DFT results

Q: What does r2SCAN-L give for TiLaP2 (space group R-3m)?
A: The density of states within about 0.2 eV of the Fermi level is 0.583 states/eV per atom and the mean Fermi velocity is 3.860 10⁵ m/s.

Task: estimate the hybrid DFT (HSE06) result for VHfS2Se2 (space group P-3m1).
Answer: largest spin moment on one atom 1.383 μB

Q: What does rSCAN give for cubic perovskite SrSiO3 (biaxial ε_∥ = -0.5%, (001) plane)?
A: The volume is 9.8 Å³/atom.
In experiments on unstrained SrSiO3 (C2/c), the volume is 14.92 Å³/atom (293 K, diffraction).

Task: estimate the SevenNet-0 (machine-learned potential) result for TlSeO2F (space group P21/m).
Answer: shear modulus (Hill average) 3.81 GPa, Young's modulus (Hill average) 10.12 GPa, Poisson's ratio (Hill average) 0.328, longitudinal speed of sound in a polycrystal 1.732 km/s, transverse speed of sound in a polycrystal 0.876 km/s and elastic Debye temperature 103.8 K

Task: estimate the hybrid DFT (HSE06) result for Sc4AgNi2Li (space group R-3m).
Answer: density of states within about 0.2 eV of the Fermi level 0.579 states/eV per atom

Q: What does DFT (PBEsol) give for InGa4N3Bi2 (space group R3m)?
A: The formation energy is -0.06 eV/atom.

Q: What does HSE12 give for TaCaO2 (space group C2/m)?
A: The density of states within about 0.2 eV of the Fermi level is 0.168 states/eV per atom and the mean Fermi velocity is 9.396 10⁵ m/s.

Q: What does SevenNet-l3i5 (machine-learned potential) give for Ni2IrTa (space group P4/mmm) (at the lattice parameters of TaCoNi2)?
A: The bulk modulus is 393 GPa.

Q: What does hybrid DFT (HSE06) give for AgNa2P (space group Cmcm)?
A: The theoretical band gap is 1.27 eV.

Q: What does DFT (r2SCAN) give for Co3NbGe2 (space group P63/mmc)?
A: The volume is 12.5 Å³/atom.

Task: estimate the PET-OMAD-S+D3(BJ) (machine-learned potential) result for Sb4Se2S3 (space group C2/c).
Answer: formation energy -0.13 eV/atom

Q: What does hybrid DFT (HSE06) give for AuGa (space group Pnma) (remark: doubtful: it relaxed to a cell whose proportions differ from the given one's by over 8%)?
A: The formation energy is -0.23 eV/atom.

Q: What does hybrid DFT (HSE06) give for Cs2AuBi (space group Cmcm) (-1.5% biaxial strain in the (100) plane)?
A: The volume is 44.4 Å³/atom.

Task: estimate the OFR2 result for Ga2Cd (space group I4/mmm) (remark: doubtful).
Answer: density of states within about 0.2 eV of the Fermi level 0.408 states/eV per atom and mean Fermi velocity 11.83 10⁵ m/s

Q: What does M11 give for SO2 (space group P42/mbc)?
A: The theoretical band gap is 11.48 eV.

Q: What does DFT (PBEsol) give for WIn6O12 (space group R-3) (+1.2% [0001] uniaxial strain)?
A: The hole mass (harmonic mean over directions) is 8.590 m_e, the energy relative to the unstrained cell is 0.950 meV/atom and the uniaxial stress, positive in tension is 2.244 GPa.